DFT-r2SCAN run on CaCrGe₃ (space group P6₃/mmc, hexagonal) finished: mean atomic volume = 18.8 Å³ per atom
DFT-r2SCAN run on Zr₃Co₂Ga₄ (space group C2/m, monoclinic) finished: mean atomic volume = 16.8 Å³ per atom
r2SCAN+rVV10 run on Rb₂KAt₃ (space group P-3m1, trigonal) finished: mean atomic volume = 50.1 Å³ per atom
DFT-r2SCAN run on ThZn₄Ga₃ (space group P4/mmm, tetragonal) finished: mean atomic volume = 18.0 Å³ per atom
r2SCAN+rVV10 run on Cs₂CeNp₂Se₆ (space group C2/m, monoclinic) finished: mean atomic volume = 36.1 Å³ per atom
DFT-r2SCAN run on LaAgSn₂ (space group Cmcm, orthorhombic) finished: mean atomic volume = 26.7 Å³ per atom
DFT-r2SCAN run on MgWNi6 (space group P4/mmm) finished: mean atomic volume = 11.6 Å³ per atom
DFT-r2SCAN run on Y₂MnCo (space group Amm2, orthorhombic) finished: mean atomic volume = 22.1 Å³ per atom
DFT-r2SCAN run on NbMnNiIr (space group Pmmm, orthorhombic) finished: mean atomic volume = 13.8 Å³ per atom
r2SCAN+rVV10 run on germanium ditelluride (GeTe₂) (space group C2/c, monoclinic) finished: mean atomic volume = 35.0 Å³ per atom
DFT-r2SCAN run on V₂GeC (space group R3m, rhombohedral) finished: mean atomic volume = 11.7 Å³ per atom
r2SCAN+U run on ZrTiF6 (space group R-3m) finished: mean atomic volume = 17.6 Å³ per atom [observed: ZrTiF6 (Fm-3m): volume = 17.29 Å³/atom (diffraction)]